Crystal	Space group	Case	Method	Remark	Result	lab value
NbO8Sn2Zr	P-4m2	-	optB88-vdW	doubtful	density of states within about 0.4 eV of the Fermi energy 0.248 states/eV per atom	-
AlGa2N4Y	R3m	-	DFT (PBE)	-	average volume per atom 10.7 A^3/atom	-
GaAlPSb	Pmm2	-	DFT (PBE)	-	ΔH_f -0.27 eV atom⁻¹	-
Bi3SeTe2	P3m1	ε_biax = +1% in the (0001) plane, all other strains zero	GFN1-xTB (tight binding)	-	total energy per atom referenced to zero strain 2.347 meV/atom; mean in-plane normal stress in the tension-positive convention 1.208 GPa	-
Co4GeSi3	P2_1	-	GFN1-xTB (tight binding)	-	average volume per atom 11.6 A^3/atom	-
AlTa4Te8	F-43m	-	DFT (PBE)	-	ρ_calc 8.338 g/cm³; nearest-neighbor distance averaged over all atoms 2.702 Å; unit-cell parameter a 11.22 Å; Ta-site bond length averaged over the 9 nearest neighbours 2.964 Å	-
MnGa2O4	Fd-3m	-	PET-OMat-S (machine-learned potential)	-	average volume per atom 11.3 A^3/atom	-
NbSTe	P-3m1	P3m1 order with 25% unlike pairs	PET-MAD-S 1.6 (machine-learned potential)	doubtful: it includes the strain energy of another functional's geometry	energy per atom referenced to the P-6m2-ordered phase with 30% unlike pairs -19.05 meV/atom	-
Ge3Si7	Cm	-	DFT (PBE)	-	m_e* 0.26 m_e	-
Co4SnP	P-6m2	-	SevenNet-0 (machine-learned potential)	without LO-TO splitting	highest-frequency Γ mode without LO–TO splitting 307 cm^-1	-
CdSSeSn	-	sheet, in-plane ε_xx = ε_yy = +1.6%	HSE06 hybrid DFT	-	calculated lowest direct bandgap 1.351 eV	-
L12 MnNi3	-	(111) in-plane biaxial strain of +1%	MACE-MPA-0 (machine-learned potential)	-	average volume per atom 11.6 A^3/atom	unstrained MnNi3 (Pm-3m): volume = 11.60 Å³/atom (diffraction)
Ca2MoO8W	C2	(010) in-plane biaxial strain of +1%	DFT (PBE)	-	unit-cell parameter a 11.56 Å; lattice parameter b 6.463 Å; lattice constant c 5.021 Å; ρ_calc 4.710 g/cm³; nearest-neighbor distance averaged over all atoms 1.914 Å; minimum first-shell distance around O 1.760 Å	-
PbNaO2	P4/mmm	-	DFT (PBEsol)	-	C13 42.41 GPa; C33 310.5 GPa; C44 49.71 GPa; ν_H 0.270; aggregate compressional wave velocity V_P 4.741 km s⁻¹; polycrystalline transverse sound velocity 2.660 km s⁻¹	-
CdSeSnTe	P4/mmm	-	PET-OMAD-S (machine-learned potential)	-	bulk modulus B_0 54 GPa	-
rock-salt vanadium monohydride	Fm-3m	-	DFT (PBE)	-	density of states within about 0.2 eV of the Fermi energy 0.820 states/eV per atom; ⟨v_F⟩ 2.949 10⁵ m/s	-
Ge3N8Si3	Pm	-	revPBE	-	m_e* 0.44 m_e	-
LaTbTe6	-	sheet, in-plane ε_xx = ε_yy = +0.8%	DFT (PBEsol)	-	net magnetization 0.76 μ_B/atom	-
Ag3NO4	P-43n	-	SevenNet-l3i5 (machine-learned potential)	without LO-TO splitting	highest-frequency Γ mode without LO–TO splitting 766 cm^-1	-
NaNbSSe	P-6m2	[0001] axis strained by -2.25%, remaining dimensions unchanged	MACE-MPA-0 (machine-learned potential)	-	total energy per atom referenced to zero strain 3.616 meV/atom; stress along the uniaxial loading direction (positive for tension) -2.707 GPa	-
F6Na2Th	P-62m	-	HSE06 hybrid DFT	-	calculated bandgap energy 9.12 eV	-
MoSi3TiW	Amm2	-	r2SCAN meta-GGA	-	ρ_calc 7.997 g/cm³; nearest-neighbor distance averaged over all atoms 2.624 Å; unit-cell parameter a 4.556 Å; lattice parameter b 4.591 Å; lattice constant c 8.179 Å; Ti-site bond length averaged over the 10 nearest neighbours 2.680 Å	-
Ba3HfO9Sn2	P-3m1	-	SevenNet-l3i5 (machine-learned potential)	-	C44 93.31 GPa	-
Cs2GeO4Pb	C2	-	r2SCAN meta-GGA	doubtful	hole eff. mass (directional harmonic avg.) 4.052 m_e	-
Be12Co	I4/mmm	(001) in-plane biaxial strain of -1%	DFT (PBEsol)	-	calculated bandgap energy 0.00 eV	-
CPt4	Pm-3m	fixed Ir4C cell	DFT (PBE)	-	DOS at the Fermi level 0.982 states/eV per atom	-
Al2LaO6Y	R32	-	DFT-LDA	-	m_e* 1.21 m_e	-
bismuth oxytelluride	I4/mmm	-	DFT (PBE)	-	ΔH_f -0.90 eV atom⁻¹	-
MoS2Se2Ta	P3m1	under an applied pressure of 1.5 GPa	DFT-LDA	-	density of states within about 0.2 eV of the Fermi energy 0.448 states/eV per atom	-
molybdenum disulfide	-	sheet, fixed MoSe2 cell	HSE06 hybrid DFT	-	calculated bandgap energy 1.30 eV	-
O6Pb2SnTi	P4/mmm	under an applied pressure of 12 GPa	revPBE	-	calculated lowest direct bandgap 2.570 eV	-
S2Se2SnZr	Pm	(100) in-plane biaxial strain of +1.2%	PBE+D3(BJ)	-	unit-cell parameter a 5.866 Å; lattice parameter b 3.722 Å; lattice constant c 6.652 Å; ρ_calc 4.940 g/cm³; nearest-neighbor distance averaged over all atoms 2.590 Å; minimum first-shell distance around Se 2.673 Å	-